{"formula": "tetragonal NbThAsH", "sg": "P4/nmm", "xc": "r2SCAN", "average volume per atom [Å3/atom]": 17.8}
{"formula": "hexagonal Ir3Mn3Ge2B", "sg": "P-62m", "xc": "r2SCAN", "theoretical density [g/cm^3]": 12.32, "energy above the convex hull of competing phases [meV per atom]": 6, "E_coh [eV atom⁻¹]": 5.42, "DOS at the Fermi level [per eV per atom]": 0.17}
{"formula": "FeNiGe", "sg": "Pnma", "xc": "PBE", "net magnetic moment μ [μB per atom]": 0.00}
{"formula": "cubic Rb3OBr", "sg": "Pm-3m", "xc": "r2SCAN+rVV10", "theoretical density [g/cm^3]": 3.66, "energy above the convex hull of competing phases [meV per atom]": 24, "E_coh [eV atom⁻¹]": 2.82}
{"formula": "tetragonal AlInN2", "sg": "I-42d", "xc": "r2SCAN+rVV10", "theoretical density [g/cm^3]": 5.58, "energy above the convex hull of competing phases [meV per atom]": 31, "E_coh [eV atom⁻¹]": 4.88}
{"formula": "orthorhombic Ni2LiO4", "sg": "Imma", "case": "element: Li", "xc": "r2SCAN+U", "computed band gap after complete Li removal [eV]": 1.81}
{"formula": "rhombohedral TlKO2", "sg": "R-3m", "xc": "PBEsol", "theoretical density [g/cm^3]": 7.34}
{"formula": "monoclinic GdNa3Br6", "sg": "P21/c", "xc": "r2SCAN+rVV10", "theoretical density [g/cm^3]": 4.05, "E_coh [eV atom⁻¹]": 3.57}
{"formula": "hexagonal PdNiAs", "sg": "P-62m", "xc": "r2SCAN+rVV10", "modulus of rigidity (G) [GPa]": 29, "modulus of elasticity in tension [GPa]": 82.4}
{"formula": "hexagonal ytterbia", "xc": "r2SCAN+D4", "theoretical density [g/cm^3]": 10.32, "experimental value": "Yb2O3 (Ia-3): density 9170 kg/m³"}
{"formula": "L10 iron platinum", "xc": "r2SCAN with spin-orbit coupling, self-consistent", "magnetic anisotropy constant K (r²SCAN, self-consistent) [MJ/m³]": 10.15, "magnetocrystalline anisotropy energy (MAE) per magnetic atom from self-consistent r²SCAN calculations [meV]": 1.762}
{"formula": "orthorhombic ZrHf2O6", "sg": "Pmn21", "xc": "HSE06", "computed Eg [eV]": 5.19}
{"formula": "cubic HgCsBr3", "sg": "Pm-3m", "xc": "r2SCAN+rVV10", "average volume per atom [Å3/atom]": 34.2, "experimental value": "volume 38.42 Å³/atom (diffraction)"}
{"formula": "cubic Au2RbCs", "sg": "Fm-3m", "xc": "r2SCAN", "average volume per atom [Å3/atom]": 36.9}
{"formula": "TlYCl4", "sg": "P2/c", "xc": "r2SCAN+rVV10", "net magnetic moment μ [μB per atom]": 0.00}
{"formula": "monoclinic MnTcSb", "sg": "Cm", "xc": "r2SCAN", "net magnetic moment μ [μB per atom]": 0.00}
{"formula": "monoclinic Fe2NaRbO4", "sg": "Pc", "xc": "PBE", "theoretical density [g/cm^3]": 3.55, "E_coh [eV atom⁻¹]": 4.51}
{"formula": "orthorhombic LuLaS3", "sg": "Cmcm", "xc": "PBE", "formation energy per atom [eV atom⁻¹]": -2.13}
{"formula": "Bi2FeAlO6", "sg": "C2/m", "xc": "r2SCAN+U", "net magnetic moment μ [μB per atom]": 0.00}
{"formula": "monoclinic VMnLa2O6", "sg": "P21/c", "xc": "PBE", "site magnetic moment (max.) [μ_B]": 3.70, "μ0M [T]": 0.00, "FM stabilisation energy against the most favourable competing order [meV per magnetic atom]": -6}
{"formula": "hexagonal Ta4EuC2N3", "sg": "P63mc", "xc": "r2SCAN", "theoretical density [g/cm^3]": 13.45, "energy above the convex hull of competing phases [meV per atom]": 62, "E_coh [eV atom⁻¹]": 7.40, "DOS at the Fermi level [per eV per atom]": 0.25}
{"formula": "hexagonal NbAlK2O5", "sg": "P-6m2", "xc": "PBEsol", "net magnetic moment μ [μB per atom]": 0.00}
{"formula": "cubic CoLaSi", "sg": "P213", "xc": "PBE", "theoretical density [g/cm^3]": 6.27, "energy above the convex hull of competing phases [meV per atom]": 36, "E_coh [eV atom⁻¹]": 5.25, "DOS at the Fermi level [per eV per atom]": 0.42}
{"formula": "tetragonal Hf2Ba3O7", "sg": "I4/mmm", "case": "NM calculation", "xc": "HSE06", "computed smallest direct band-gap energy Eg,dir [eV]": 5.28, "theoretical density [g/cm^3]": 7.72}